First-principles data

Q: What does PBEsol give for TaAl2 (P6_222, no. 180) (P = 12 GPa)?
A: The lattice constant a is 4.834 Å, the cell length c is 6.788 Å, the crystal density is 8.520 g/cm3, the ⟨dNN⟩ is 2.650 Å, the shortest Ta–neighbor distance in the first coordination shell is 2.650 Å and the longest center-to-vertex distance in the Ta coordination polyhedron is 2.807 Å.

Task: estimate the PBEsol result for GeSc2SeTe3 (Imm2, no. 44) (uniaxially strained by +1.5% along [001]).
Answer: lattice constant a 5.693 Å, cell length b 5.717 Å, cell length c 11.63 Å, crystal density 5.478 g/cm3, ⟨dNN⟩ 2.803 Å and shortest Se–neighbor distance in the first coordination shell 2.682 Å

As measured, La2NiRuO6 (P21/c) has a = 5.569, b = 5.598 Å (diffraction, on the paper's own axes).
Task: estimate the PBE+U result for La2NiRuO6 (P2_1/c, no. 14).
Answer: lattice constant a 5.587 Å, cell length b 5.687 Å, cell length c 9.678 Å and lattice angle β of the conventional cell 125.2 °

Q: What does r2SCAN give for Hf2ZrO6 (P-3m1) (at 5 GPa)?
A: The lattice constant a is 3.552 Å, the cell length c is 8.700 Å, the crystal density is 9.506 g/cm3, the ⟨dNN⟩ is 2.165 Å, the shortest Zr–neighbor distance in the first coordination shell is 2.182 Å and the longest center-to-vertex distance in the Zr coordination polyhedron is 2.200 Å.

Q: What does PBE give for CdInAlO4 (Imma)?
A: The lattice constant a is 6.095 Å, the cell length b is 6.434 Å, the cell length c is 8.977 Å, the crystal density is 6.005 g/cm3 and the ⟨dNN⟩ is 2.026 Å.

Q: What does PBE+D3(BJ) give for WMoS3Se (P3m1, no. 156) (P = 2 GPa)?
A: The lattice constant a is 3.163 Å, the cell length c is 12.01 Å, the crystal density is 7.263 g/cm3, the ⟨dNN⟩ is 2.418 Å, the shortest Mo–neighbor distance in the first coordination shell is 2.390 Å and the longest center-to-vertex distance in the Mo coordination polyhedron is 2.512 Å.

Task: estimate the PBE result for Ba2TiSnO6 (P4/mmm) (at 9 GPa).
Answer: lattice constant a 4.033 Å, cell length c 8.029 Å, crystal density 6.832 g/cm3, ⟨dNN⟩ 2.149 Å, shortest Sn–neighbor distance in the first coordination shell 2.016 Å and longest center-to-vertex distance in the Sn coordination polyhedron 2.082 Å

Q: What does PBE+D3(BJ) give for W3MoS8 (P-6m2, no. 187) (P = 8 GPa)?
A: The lattice constant a is 3.092 Å, the cell length c is 22.83 Å, the crystal density is 7.940 g/cm3, the ⟨dNN⟩ is 2.383 Å, the shortest W–neighbor distance in the first coordination shell is 2.385 Å and the longest center-to-vertex distance in the W coordination polyhedron is 2.385 Å.